When unstrained Sn (I41/amd) is measured, the volume is 27.05 Å³/atom (diffraction). Calculations on β-tin (uniaxial [110] strain of +3%) with GFN1-xTB (tight binding) yield an average volume per atom of 22.4 Å³ per atom.
Calculations on hexagonal Co$_{6}$GaSi$_{4}$Zn (P6/mmm, no. 191) with r²SCAN (remark: doubtful) yield an average volume per atom of 12.7 Å³ per atom.